Ge2SeTe, sheet, -2% uniaxial strain in its plane, at right angles to a shortest lattice vector by PBE0@PBE => IP 4.71 eV
Na2Li2OTe (R3m) by MACE-MPA-0 (machine-learned potential) => enthalpy of formation -1.05 eV per atom
orthorhombic Cr2TaCN2 (#38) by MACE-MPA-0 (machine-learned potential) => enthalpy of formation -0.43 eV per atom
cubic InLi (#221) by MACE-MPA-0 (machine-learned potential) => volume per atom 19.5 Å3/atom; vs expt.: InLi (Fd-3m): volume = 19.53 Å³/atom (diffraction)
hexagonal WSeTe (#187) by PBE+D3(BJ) => incompressibility 54 GPa
orthorhombic VTa3O10 (#38) by PET-OMat-S (machine-learned potential) => volume per atom 16.9 Å3/atom
rhombohedral Li2GeTeO6 (#146), (0001) in-plane biaxial strain of +2%, no out-of-plane cell relaxation by LAK => computed lowest direct bandgap 2.523 eV; vs expt.: unstrained Li2GeTeO6 (R3): band gap = 4.65 eV (powder, diffuse reflectance)
NiAs-type titanium monoantimonide, using the PtSb cell parameters by DFT (PBE) (remark: doubtful) => near-Fermi-level density of states (DOS, window half-width ≈ 0.2 eV) 0.682 states/eV per atom